Simulation summary

## Al3GaPSb3 (Amm2)
GGA-PBEsol results
remark: doubtful
elastic Debye temperature θ_D: 287.7 K

## tetragonal ordered Ge2.5Si0.5N4 (I-4), neutral native N interstitial, 28-atom supercell, elemental reference states
r²SCAN+D3(BJ)-ATM results
remark: doubtful: it includes the strain energy of another functional's geometry
ΔE_f: 4.1 eV

## cubic copper (Fm-3m), (110) surface plane, 8.9 Å thick layer
PBEsol+D3(BJ) results
WF: 4.5 eV
experiment: work function 4.48 eV (single crystal, (110) face, photoelectric yield)

## tetragonal RhNiAs (P4/nmm), neutral vacancy on the Rh sublattice, 24-atom supercell
GGA-PBEsol results
density of states within about 0.4 eV of the Fermi energy: 0.349 states/eV per atom

## monoclinic Sn3Ge2Si4C3 (Cm)
SCAN results
remark: doubtful: it includes the strain energy of another functional's geometry
enthalpy of formation: 0.5 eV atom⁻¹

## rhombohedral GaFeO3 (R32), Si atom occupying a Ga lattice site, sublattice concentration 1/8
GGA-PBE results
remark: not the ground state
net spin magnetization integrated over the cell: 35 Bohr magnetons
maximum atom-resolved spin moment: 3.941 Bohr magnetons

## hexagonal ScTlS2 (P6_3/mmc), (11-20) surface plane, 3.7 Å thick layer
DFT-LDA results
remark: doubtful: it includes the strain energy of another functional's geometry
surface energy σ: 0.6 J/m2

## orthorhombic TiNiGe (Pnma), (010) surface plane, 3.8 Å thick layer
r²SCAN results
surface energy σ: 2.0 J/m2

## trigonal ordered CdS0.5Te0.125Se0.375 (P3m1)
PET-OMAD-S (machine-learned potential) results
elastic constant C44: 12.95 GPa
maximum zone-centre vibrational frequency of the computational cell: 270.3 1/cm
mixing enthalpy with respect to P3m1 Cd2SSe and P3m1 Cd2STe: 1.505 meV per atom
polycrystalline Poisson's ratio ν (Hill average): 0.371
polycrystalline longitudinal sound velocity: 3.698 km/s
transverse wave speed c_T in a polycrystalline solid: 1.676 km/s

## rocksalt lead(II) selenide (Fm-3m)
PET-OMAD-S (machine-learned potential) results
average volume per atom: 28 A^3/atom
experiment: volume 28.45 Å³/atom (120 K, diffraction)

## rhombohedral HfNi3 (R-3m), (0001) surface plane, 12.7 Å thick layer
r²SCAN results
calculated E_g: 0.0 eV

## RuNiSi4 (C2/m)
MACE-MPA-0 (machine-learned potential) results
enthalpy of formation: -0.4 eV atom⁻¹

## rhombohedral GST124 (R-3m), neutral vacancy on the Ge sublattice, 28-atom supercell, elemental reference states
DFT-LDA results
remark: doubtful: it includes the strain energy of another functional's geometry
ΔE_f: 1.0 eV

## orthorhombic TiTa3C4 (Pmmm), Sc atom occupying a Ta lattice site (site 2 of 2), sublattice concentration 1/12
PET-OMat-S (machine-learned potential) results
substitution energy E_sub: -0.6 eV

## ZrSnS4 (C2/m), sheet, 1 layer
DFT-LDA results
cleavage energy: 0.3 J/m2

## GeSi3C3Sn (P3m1)
GGA-PBE results
density of states within about 0.2 eV of the Fermi energy: 0.131 states/eV per atom

## rhombohedral PbTl2GeTe2 (R3m), two-dimensional (2D) nanosheet, 1-layer slab
DFT-LDA results
cleavage energy: 0.2 J/m2

## rhombohedral bismuth(III) telluride (R-3m)
r²SCAN+D3(BJ) results
remark: doubtful: it includes the strain energy of another functional's geometry
enthalpy of formation: -0.3 eV atom⁻¹
experiment: formation enthalpy -0.1642 eV/atom (powder, 298 K, EMF of concentration cells)

## monoclinic ordered Sn0.25Si0.75O2 (P2/m), Sb atom occupying a Si lattice site (site 2 of 2), sublattice concentration 1/12
r²SCAN results
substitution energy E_sub: 6.6 eV

## SrSnMoO6 (P312), (11-20) surface, 8.0 Å film
HSE06@PBE results
E_vac − E_VBM: 8.4 eV

## orthorhombic CoNiAl2 (Pmm2)
GGA-PBE results
enthalpy of formation: -0.4 eV atom⁻¹

## α-aluminum, (001) surface plane, 16.1 Å thick layer
DFT-LDA results
remark: doubtful
density of states within about 0.2 eV of the Fermi energy: 0.482 states/eV per atom

## Al6P4SbAs (Cm)
DFT-LDA results
calculated minimum direct band gap: 1.038 eV

## orthorhombic ordered GaAs0.5Sb0.5 (Pmm2), Sn atom occupying an As lattice site (site 1 of 2), sublattice concentration 1/6
GGA-PBEsol results
remark: doubtful: it includes the strain energy of another functional's geometry
substitution energy E_sub: 1.0 eV

## corundum-type indium(III) oxide (R-3c), Cd atom occupying an In lattice site, sublattice concentration 1/12
GGA-PBEsol results
lattice constant a: 5.516 Å
length of lattice vector c: 14.56 Å
average bond length at the dopant site (6 nearest neighbors): 2.258 Å
atomic volume change ΔΩ/Ω_0: 0.575 %

## monoclinic Hf2TiS3Se3 (Cm), two-dimensional (2D) nanosheet, 1-layer slab
HSE results
calculated E_g: 1.0 eV

## CrF2 (P21/c), under -1.2% of biaxial strain in the (100) plane
GGA-PBEsol results
maximum atom-resolved spin moment: 3.017 Bohr magnetons
experiment: unstrained CrF2 (P21/c): ordered moment 3.96 μB (for Cr, 4.2 K)

## tetragonal LaCu2Si2 (I4/mmm)
GGA-PBE results
average volume per atom: 17 A^3/atom

## monoclinic scandium aluminate (C2/m)
GGA-PBEsol results
calculated E_g: 4.2 eV

## trigonal GeSi4C (P3m1), neutral native C interstitial, 24-atom supercell
GGA-PBEsol results
density of states within about 0.4 eV of the Fermi energy: 0.216 states/eV per atom

## orthorhombic TaW2MoS8 (Pmm2)
revPBE results
density of states within about 0.4 eV of the Fermi energy: 0.208 states/eV per atom

## monoclinic Ge2SiN4 (Pm), Al atom occupying a Ge lattice site (site 2 of 4), sublattice concentration 1/8
GGA-PBE results
remark: doubtful
net spin magnetization integrated over the cell: 0.000 Bohr magnetons
maximum atom-resolved spin moment: 0.000 Bohr magnetons